Ta2As4O15 in P21, #4 / r²SCAN / modulus of rigidity (G): 27 GPa / Young's modulus (Y): 63 GPa
GdHg3 in P63/mmc / r²SCAN / average energy of a set of vacancies: 0.74 eV
hexagonal Cs2NaFeF6 in R-3m, (01-12) surface / r2SCAN+U / surface energy σ: 0.30 J m⁻²
Gd in R-3m, (01-18) surface / r²SCAN / surface energy σ: 0.99 J m⁻²
silver selenide in Pnma, #62 / r2SCAN+rVV10 / volume: 20.0 Å³ per atom [experiment: Ag2Se (P212121): volume = 19.80 Å³/atom (diffraction)]
Zr2PSe2 in R-3m, #166 / vdW-DF-cx / mass per unit volume: 5.70 g/cm^3 / energy above the convex hull of competing phases: -7 meV per atom / DOS at the Fermi level: 0.32 per eV per atom
monoclinic vanadium ditelluride / r2SCAN+rVV10 / heat of formation: -0.45 eV/atom
K2ZrTe3 in P21/c, #14, (110)-oriented surface / r2SCAN+rVV10 / surface energy σ: 0.31 J m⁻²
NaYHgS3 in Cmcm, #63, (010)-oriented surface / HSE06, as a correction to r2SCAN+rVV10 (remark: the crystal distorts in a learned potential) / HSE06 ionisation potential (IP) for the lowest-energy facet: 4.69 eV / E_vac − EC (HSE06): 2.21 eV
FeNiPt6 in P4/mmm, #123, neutral Fe vacancy defect (Vac_Fe), iron chemical potential at its upper limit / r²SCAN / defect formation enthalpy ΔHf: 1.49 eV
Ga7Re(BF4)8 in P1, #1 / r²SCAN (remark: the magnetic order is undecided) / maximum local magnetic moment: 3.77 μB / saturation magnetisation μ_0M_s: 0.10 T / E(lowest non-FM order) − E(FM): 0.0 meV per magnetic atom
PtPb2 in I4/mcm, #140 / r²SCAN / mass per unit volume: 14.15 g/cm^3 / energy above the convex hull of competing phases: 61 meV per atom / atomization energy per atom: 3.94 eV/atom / DOS at the Fermi level: 0.48 per eV per atom
In2S3 in I41/amd, start: r²SCAN / GW (G₀W₀@r2SCAN) / calculated electronic band gap: 2.07 eV [experiment: band gap = 2.0 eV (β)]
Ba3SrSb2O9 in P-1, #2, without spin polarization / r²SCAN / volume: 17.0 Å³ per atom [experiment: Ba3SrSb2O9 (P-1): volume = 16.27 Å³/atom (298 K, diffraction)]
CaSi2O5 in P-1 / r2SCAN+rVV10 / heat of formation: -3.18 eV/atom [experiment: formation enthalpy = -2483 kJ/mol (by high-temperature oxide melt calorimetry)]
RhBiSb in P21/c, #14 / r²SCAN / volume: 23.5 Å³ per atom
BaPdTl in Pbcm, (011) surface / r²SCAN / electron work function: 2.80 eV
Mg16Co15SnGe16 in I-42m / r²SCAN / modulus of rigidity (G): 49 GPa / Young's modulus (Y): 124 GPa
CuHgInTe3 in Cm, #8 / r²SCAN / modulus of rigidity (G): 18 GPa / Young's modulus (Y): 49 GPa
Ca3Co4Ga4 in I-43m, #217 / r²SCAN / heat of formation: -0.29 eV/atom
tungsten dinitride in Fd-3m, #227 / DD-r2SCANH with spin-orbit coupling / offset of the lowest direct gap above the band gap computed with DD-r²SCANH: 0.00 eV
LaSb3Se6 in P21/m, #11 / r2SCAN+rVV10 / bulk modulus: 31 GPa
Ga2Ti7O6 in C2/m, #12, (40-1)-oriented surface / r²SCAN (remark: on (40−1), next to Ti) / r2SCAN activation energy for CH4 dissociation from the gas phase: 0.826 eV / energy barrier for CH4 dissociation from the molecularly adsorbed state (r²SCAN): 0.97 eV / r2SCAN transition-state energy for CH4 dissociation: 0.83 eV
Ga3SiCN3 in Pm, #6 / HISS / calculated Eg (HISS): 4.65 eV / calculated Eg^dir − Eg (HISS): 0.00 eV